Computed values

Task: estimate the GGA-PBEsol result for the (100) surface of HfWNi4 in C2/m (15.6 Å film).
Answer: surface energy 2.6 J/m²

Q: What does DFT-LDA give for a free-standing 2D crystal of TaSe<sub>2</sub> in P6<sub>3</sub>/mmc (3 layers)?
A: The cleavage energy is 0.2 J/m².

Task: estimate the SCAN result for a (010)-oriented surface of B<sub>3</sub>SbAs<sub>2</sub> in Imm2 (20.9 Å film).
Answer: ionization energy 4.9 eV

Task: estimate the MACE-MPA-0 (machine-learned potential) result for a (101)-oriented surface of PdPb<sub>2</sub> in I4/mcm (6.8 Å film).
Answer: surface energy 0.5 J/m²

Q: What does PET-OMAD-S+D3(BJ) (machine-learned potential) give for ordered In<sub>0.5</sub>Ga<sub>0.5</sub>S in R3m?
A: The volume is 22 Å³ per atom.

Q: What does PET-OMAD-S (machine-learned potential) give for GaAlSbP in Cm?
A: The longitudinal speed of sound in a polycrystal is 4.987 km/s, the transverse speed of sound in a polycrystal is 2.786 km/s and the elastic Debye temperature is 319.4 K.

Q: What does GGA-PBEsol give for a (10-10)-oriented surface of delta′-NbN (5.2 Å film)?
A: The density of states within about 0.2 eV of the Fermi level is 0.785 states/eV per atom.

As measured, InBr (Cmcm) has a band gap of 2.13 eV (single crystal, 2 K, wavelength-modulated absorption).
Q: What does HSE give for InBr in Cmcm?
A: The theoretical band gap is 1.1 eV.

Task: estimate the GGA-PBE result for As substituting for P (next to 4 In) in AlIn2Ga2P5 in I-4m2 (1 in 25).
Answer: lattice constant a 4.017 Å, lattice constant c 28.62 Å, mean distance from the doped site to its 4 nearest neighbours 2.610 Å and change in volume per atom 0.448 %

Task: estimate the PET-OMat-S (machine-learned potential) result for neutral Hg on the Zn site in CdHgZnS<sub>3</sub> in P3m1 (under +2% of biaxial strain in the (0001) plane (on the ordered crystal's own axes), 24-atom cell, from the pure elements).
Answer: formation energy 1.1 eV

Q: What does rVV10 give for I substituting for S (site 4 of 9) in Hf3Zr2S9Se in Cm (1 in 18)?
A: The substitution energy is 0.9 eV.

Q: What does MEAM (force field) give for a (100)-oriented surface of Cr<sub>3</sub>Fe<sub>4</sub> in C2/m (12.4 Å film)?
A: The surface energy is 2.4 J/m².

Q: What does GGA-PBE give for ordered Ta<sub>0.5</sub>Nb<sub>0.5</sub>P in P-6m2?
A: The formation energy is -1.0 eV per atom.

Q: What does GGA-PBE give for CuPt-ordered In<sub>0.5</sub>Al<sub>0.5</sub>P?
A: The lattice constant a is 4.048 Å and the lattice constant c is 19.87 Å.

When MgZn2O3 (alloy, P63mc) is measured, the band gap is 3.99 eV (film, optical transmission).
Q: What does GGA-PBEsol give for a neutral Zn-site vacancy (site 2 of 2) in MgZn<sub>2</sub>O<sub>3</sub> in C2/m (24-atom cell)?
A: The theoretical widest gap near the Fermi level is 1.908 eV and the theoretical gap between filled and empty levels is 0.000 eV.

In the lab, CrAs (zincblende, F-43m) shows a saturation moment per atom of 1.5 μB (film, 300 K, epitaxial on GaAs(001), field in plane, SQUID magnetometry).
Q: What does GGA-PBE give for orthorhombic CrAs?
A: The magnetic moment is 1.2 μB per atom.

Task: estimate the GGA-PBE result for the (010) surface of KCdCl3 in Pnma (4.1 Å film).
Answer: mean distance to the nearest neighbour 2.598 Å, distance between the film's outermost nuclei 3.438 Å and shortest distance between two atoms 2.451 Å

Task: estimate the GGA-PBEsol result for the (100) surface of TiCrSi2 in Imm2 (4.4 Å film) (remark: doubtful).
Answer: surface energy 2.1 J/m²

Task: estimate the GGA-PBEsol result for a neutral O interstitial defect in ordered Ge<sub>0.25</sub>Si<sub>0.75</sub> in P-4m2 (32-atom cell).
Answer: largest shift of a host atom 0.427 Å

Task: estimate the PBE+D3(BJ) result for Hg<sub>3</sub>S<sub>2</sub>Te in P3m1 (remark: doubtful: it includes the strain energy of another functional's geometry).
Answer: formation energy -0.1 eV per atom

Q: What does GGA-PBEsol give for PdSeS in P2<sub>1</sub>/c?
A: The volume is 20 Å³ per atom.

Q: What does r²SCAN give for a (110)-oriented surface of RhSb<sub>3</sub> in Im-3 (16.3 Å film)?
A: The surface energy is 1.0 J/m².

Q: What does GGA-PBEsol give for a (10-10)-oriented surface of MnNiTe<sub>2</sub> in P-3m1 (3.5 Å film)?
A: The density of states within about 0.2 eV of the Fermi level is 0.727 states/eV per atom, the spin polarisation near the Fermi level is -26.82 % and the largest spin moment on one atom is 3.715 μB.

Q: What does SevenNet-0+D3(BJ) (machine-learned potential) give for a free-standing 2D crystal of Bi<sub>2</sub>InSbS<sub>2</sub>Te<sub>4</sub> in Pm (1 layer)?
A: The cleavage energy is 0.4 J/m².